In the lab, unstrained Ta3Sn (Pm-3n) shows a volume of 18.36 Å³/atom (diffraction). We ran GGA-PBEsol on A15 Ta3Sn (uniaxially strained by +1% along [111]) and found that its volume is 18 Å³/atom.